{"compound": "GaCl2I", "space_group": "C2/m", "system": "at 6 GPa", "method": "LDA", "mean atomic volume [Å³ per atom]": 24.0}
{"compound": "Ga2 La1 Sc2", "space_group": "I4/mmm", "method": "r2SCAN", "mean atomic volume [Å³ per atom]": 24.2}
{"compound": "Al1 Cl6 Cs2 K1", "space_group": "Fm-3m", "method": "r²SCAN+D3(BJ)", "mean atomic volume [Å³ per atom]": 29.5}
{"compound": "Ag1 Cu1 Hg1 Se1 Si1 Te3", "space_group": "P1", "method": "PBEsol", "mean atomic volume [Å³ per atom]": 27.4}
{"compound": "cubic cadmium sulfide", "space_group": "F-43m", "system": "[001] axis strained uniaxially by -0.5%", "method": "LAK", "mean atomic volume [Å³ per atom]": 26.5, "measured": "unstrained CdS (F-43m): volume = 24.81 Å³/atom (diffraction)"}
{"compound": "Ag2 Br3 I1 Na2", "space_group": "P4/mmm", "method": "vdW-DF-cx", "mean atomic volume [Å³ per atom]": 26.3}
{"compound": "Cu1 Nb5", "space_group": "P4/mmm", "method": "r²SCAN+SOC", "mean atomic volume [Å³ per atom]": 17.0}
{"compound": "Sr2Ga2Al", "space_group": "Immm", "method": "HSE06", "mean atomic volume [Å³ per atom]": 28.4}